Simulation summary

We ran N12-SX on V₂CAs₂ in C2/m, monoclinic and found that its theoretical Eg is 0.0 eV.
When Ga₅PAs₂Sb₂ in Imm2, orthorhombic is calculated with r2SCANh, the theoretical Eg is 1.1 eV.
We ran HSE06 on YLu₃Sb₂S₂ in Cm, monoclinic and found that its theoretical Eg is 0.0 eV.
When WRu3Cu2 in P4/mmm is calculated with HSE06, the theoretical Eg is 0.0 eV.
When RuAg in Pmma, orthorhombic is calculated with BEEF-vdW, the theoretical Eg is 0.0 eV.
We ran rVV10+U on defect chalcopyrite MnGa₂S₄ ((001) plane strained biaxially by +3%) and found that its theoretical Eg is 2.0 eV. As measured, unstrained MnGa2S4 (I-4) has a band gap of 3.75 eV (single crystal, along c, spectroscopic ellipsometry).
When GaAl₄P₅ in I-4, tetragonal ((001) plane strained biaxially by +0.8%) is calculated with PBEsol, the theoretical Eg is 1.4 eV.
When VCl₂ in C2/m, monoclinic (+1.5% shear, axes [010] and [001]) is calculated with HSE06+D3(BJ), the theoretical Eg is 4.1 eV.
We ran HISS on Hf₂PTe₂ in C2/m, monoclinic and found that its theoretical Eg is 0.0 eV.
We ran DD-r2SCANH on AlScIn₂N₄ in C2/m, monoclinic and found that its theoretical Eg is 2.9 eV.
We ran r2SCAN+rVV10 on Sr₃Bi₂Se₆ in R-3m, rhombohedral and found that its theoretical Eg is 1.0 eV.
We ran r2SCAN on Ca₄Cu₃AuGa₂ in Cm, monoclinic ((001) plane strained biaxially by +1%) and found that its theoretical Eg is 0.0 eV.
When ScInAl₂N₄ in C2/m, monoclinic is calculated with TPSSh, the theoretical Eg is 2.8 eV.
We ran PBEsol on CsIn₂ClBr₂ in I4/mmm, tetragonal and found that its theoretical Eg is 1.8 eV.
We ran HSE06 on MgBe₂ZnSeS₃ in Cm, monoclinic and found that its theoretical Eg is 3.6 eV.
We ran evGW@r2SCAN on CaO₂ in C2/c, monoclinic ((001) plane strained biaxially by -4.5%) and found that its theoretical Eg is 7.4 eV.